Simulation summary

Compound & Symmetry & Case & Functional & Remark & Result & expt. \\
\hline
Cu₄Ge₂TeSSe₄ & #8 & superlattice period 1 + 1 & N12 & - & median of the optical transition energies 2.276 eV & - \\
Sn₂Cd₂SeSTe₂ & Pm, #6 & - & rev-vdW-DF2 & - & atomic volume 27.7 A^3/atom & - \\
hafnium gallium boride (Hf$_{2}$GaB) & R3m, rhombohedral & - & HSE06 & - & computed band gap E$_{g}$ 0.00 eV & - \\
calcium cobalt silicide (CaCoSi) & P4/nmm, tetragonal & - & PBEsol & - & atomic volume 18.1 A^3/atom & - \\
Cu3In & I4/mmm & - & RPA@r²SCAN & - & formation energy from the elements -0.03 eV per atom & - \\
Si$_{2}$SnGe & P$\bar{4}$m2, tetragonal & superlattice with a 1 + 1 repeat & GFN1-xTB (tight binding) & - & atomic volume 24.9 A^3/atom & - \\
Zr$_{2}$Fe intermetallic & I4/mmm, tetragonal & - & PBEsol & - & crystal density 7.532 g cm⁻³; average nearest-neighbour interatomic distance 2.725 Å; lattice parameter a 3.181 Å; c lattice constant 10.39 Å; Zr–neighbour distance averaged over the 14 closest atoms 3.050 Å & - \\
IrFe2Co2Ni & P2 & 1 + 1 superlattice & PBEsol & doubtful & magnetic moment per atom 1.31 μ_B/atom & - \\
MnP-type PdSi & - & - & PBEsol & - & atomic volume 14.5 A^3/atom & volume = 14.51 Å³/atom (diffraction) \\
LaAlTeSe & Pm, monoclinic & superlattice with a 1 + 1 repeat & PET-OMAD-S (machine-learned potential) & - & Voigt–Reuss–Hill shear modulus 24.68 GPa; Hill Young's modulus E$_{H}$ 64.09 GPa; ω$_{max}$(Γ) of the simulation cell 270.2 1/cm; ν (Hill average) 0.298; isotropic aggregate V$_{P}$ 3.853 km/s; polycrystalline transverse sound velocity 2.065 km/s & - \\
cubic perovskite PbSnO$_{3}$ & Pm$\bar{3}$m, cubic & - & PBEsol & - & formation energy from the elements -1.46 eV per atom & - \\
MoWPt$_{2}$Pd$_{2}$ intermetallic & Pmm2, orthorhombic & superlattice with a 1 + 1 repeat & MACE-MPA-0 (machine-learned potential) & - & atomic volume 15.3 A^3/atom & - \\
AgGaSeS & Pmm2, orthorhombic & superlattice with a 3 + 3 repeat & r2SCAN & - & atomic volume 23.1 A^3/atom & - \\
LuBiO4 & C2/c & - & PBEsol & - & elastic Debye temperature θ$_{D}$ 345.9 K & - \\
lithium copper aluminum sulfide (LiCuAl$_{2}$S$_{4}$) & I$\bar{4}$, tetragonal & - & PBEsol & - & average electron effective mass 0.43 m_e & - \\
ScSb & P63/mmc & - & LAK & - & near-Fermi-level density of states (DOS, window half-width ≈ 0.4 eV) 0.195 states/eV per atom & - \\